YPt3P (space group P4mm) / PET-MAD-S 1.6 (machine-learned potential) / atomic volume: 17.5 Å³/atom
CuBC4N4 (space group P-43m), -4.5% uniaxial strain along [001] / MACE-MPA-0 (machine-learned potential) / atomic volume: 15.4 Å³/atom
BaCrNiAs2 (space group I-4m2), at 4 GPa / GGA-PBEsol / atomic volume: 18.9 Å³/atom
CuAlS2 (space group P63/mmc), +2.4% uniaxial strain along [11-20] / MACE-MPA-0+D3(BJ) (machine-learned potential) / atomic volume: 18.2 Å³/atom; vs lab value: unstrained CuAlS2 (I-42d): volume 18.57 Å³/atom (diffraction)
ordered InAs0.25Sb0.75 (space group Pmm2), -1% biaxial strain in the (001) plane / PET-OMat-S (machine-learned potential) / atomic volume: 34.4 Å³/atom
LaPdAu2 (space group R3m) / r²SCAN / atomic volume: 22.3 Å³/atom
Zr2AlN (space group R-3m) / BLYP / atomic volume: 17.1 Å³/atom
LaAg2HgSi (space group I4mm) / GGA-PBEsol / atomic volume: 21.2 Å³/atom
Ti6Ga2As (space group P-62m) / OFR2 / atomic volume: 16.1 Å³/atom
K2S (space group Fm-3m), +2% uniaxial strain along [111] / PET-OMAD-S (machine-learned potential) / atomic volume: 33.2 Å³/atom; vs lab value: unstrained K2S (Fm-3m): volume 33.65 Å³/atom (diffraction)
Sr2PdAl3 (space group P-6m2) / HSE / atomic volume: 26.4 Å³/atom
ordered Sc0.5Ga0.5N (space group Pmc21) / PET-MAD-S 1.6 (machine-learned potential) / atomic volume: 12.8 Å³/atom
Ca2Co2BSi (space group C2/m) / PET-OMat-S (machine-learned potential) / atomic volume: 18.0 Å³/atom
CuF3 (space group C2/m) / LDA / atomic volume: 11.4 Å³/atom
Si2TeS3 (space group Cm) / LDA / atomic volume: 25.8 Å³/atom
ordered Sc0.25In0.25Al0.5N (space group C2/m), +0.8% biaxial strain in the (100) plane / GGA-PBEsol / atomic volume: 10.2 Å³/atom
Sr3Ga2SnGe (space group Imm2) / BLYP / atomic volume: 31.3 Å³/atom
ordered Hf0.25Zr0.5Ti0.25O2 (space group Pm) / MACE-MPA-0 (machine-learned potential) / atomic volume: 20.5 Å³/atom
ZrGaAl2 (space group I4/mmm) / SCAN / atomic volume: 17.4 Å³/atom
PtPdNi4 (space group F-43m) / r2SCAN+rVV10 / atomic volume: 12.0 Å³/atom
Sn3MnO (space group Pm-3m) / HSE / atomic volume: 21.2 Å³/atom
Rb2NaAgTiSe4 (space group C222) / r2SCAN+D3(BJ)-ATM / atomic volume: 30.7 Å³/atom
MgPb2I6 (space group C2/m), +3% uniaxial strain along [010] / HSE06+D3(BJ) / atomic volume: 38.4 Å³/atom
Ru2InSn (space group P4/mmm) / LDA / atomic volume: 15.8 Å³/atom
AlN (space group Fm-3m), -3.6% biaxial strain in the (001) plane / AM05 / atomic volume: 7.9 Å³/atom; vs lab value: unstrained AlN (P63mc): volume 10.43 Å³/atom (diffraction)
AlB7N8 (space group P3m1), -0.5% biaxial strain in the (0001) plane / GFN1-xTB (tight binding) / atomic volume: 6.5 Å³/atom
ScTaMo4 (space group F-43m) / r²SCAN / atomic volume: 17.4 Å³/atom
In3P2As (space group Imm2) / GGA-PBEsol / atomic volume: 26.3 Å³/atom
ordered Mg0.25Zn0.75O (space group Amm2) / SevenNet-0 (machine-learned potential) / atomic volume: 12.9 Å³/atom
BaSc2Zn2 (space group Cmmm) / HSE / atomic volume: 27.6 Å³/atom
CaO2 (space group Pna21), -2% biaxial strain in the (001) plane / r2SCAN+D3(BJ)-ATM / atomic volume: 12.0 Å³/atom
Pd5Sn (space group C2/m) / r²SCAN / atomic volume: 15.6 Å³/atom